Simulation summary

CuRhSiS4 (Imma), Pb atom occupying a Rh lattice site (Pb_Rh), 1 in 4 by HSE06 → calculated widest gap near the Fermi level 0.639 eV, calculated gap between filled and empty levels 0.000 eV
Al7As6Sb (R3m) by HSE06 → calculated widest gap near the Fermi level 1.104 eV, calculated gap between filled and empty levels 1.104 eV
LiSb3O4Cl2 (Amm2), Bi substituting for Sb (site 1 of 3), 1 in 9 by HSE06 → calculated widest gap near the Fermi level 3.035 eV, calculated gap between filled and empty levels 3.035 eV
SrBi2O4 (C2/m), S substituting for O (site 2 of 4), 1 in 16 by LDA → calculated widest gap near the Fermi level 2.470 eV, calculated gap between filled and empty levels 2.470 eV
K4ZnBi2 (C222_1), Te atom occupying a Bi lattice site (Te_Bi), 1 in 8 by HSE06 → calculated widest gap near the Fermi level 0.516 eV, calculated gap between filled and empty levels 0.000 eV
Cs3Rb2CuSb2 (R-3m) by HSE06 → calculated widest gap near the Fermi level 1.637 eV, calculated gap between filled and empty levels 1.637 eV
Si2C3 (Cm) by HSE06 → calculated widest gap near the Fermi level 1.441 eV, calculated gap between filled and empty levels 1.441 eV
TiV3O8 (Pm) by r²SCAN → calculated widest gap near the Fermi level 1.733 eV, calculated gap between filled and empty levels 0.264 eV
KAlC2O6 (R-3), neutral native O interstitial (O_i), 40-atom cell by LDA → calculated widest gap near the Fermi level 4.280 eV, calculated gap between filled and empty levels 4.280 eV
BaZrO3 (I4/mcm) by HSE06 → calculated widest gap near the Fermi level 4.726 eV, calculated gap between filled and empty levels 4.726 eV [measured: BaZrO3 (perovskite, Pm-3m): band gap = 5.0 eV (powder, optical spectroscopy)]
MgCdSeTe (R3m), Bi atom occupying a Cd lattice site (Bi_Cd), 1 in 16 by GGA-PBEsol (remark: doubtful: the moment doesn't fit the electron count, so bands are partly filled on this k-mesh) → calculated widest gap near the Fermi level 1.001 eV, calculated gap between filled and empty levels 0.000 eV
quadruple perovskite CaCu3Mn4O12 (Im-3), Bi atom occupying a Mn lattice site (Bi_Mn), 1 in 8 by MS0 (remark: doubtful: the moment doesn't fit the electron count, so bands are partly filled on this k-mesh) → calculated widest gap near the Fermi level 0.306 eV, calculated gap between filled and empty levels 0.000 eV
SiO2 (P6_322), Br atom occupying an O lattice site (Br_O) (site 1 of 2), 1 in 24 by DD-r²SCANH (remark: doubtful) → calculated widest gap near the Fermi level 4.555 eV [measured: undoped SiO2 (amorphous, fused silica): band gap = 9.0 eV (298 K)]
WMo3S6Se2 (Imm2), neutral vacant S site (Va_S) (site 2 of 3), 24-atom cell by GW (G0W0 from r²SCAN) → calculated widest gap near the Fermi level 1.030 eV, calculated gap between filled and empty levels 1.030 eV
Mg2Y3CrS8 (R-3m) by GGA-PBEsol → calculated widest gap near the Fermi level 0.901 eV, calculated gap between filled and empty levels 0.901 eV
TlSe-type InGaTe2 (I4/mcm), Bi substituting for Ga, 1 in 8 by HSE06 → calculated widest gap near the Fermi level 0.220 eV, calculated gap between filled and empty levels 0.220 eV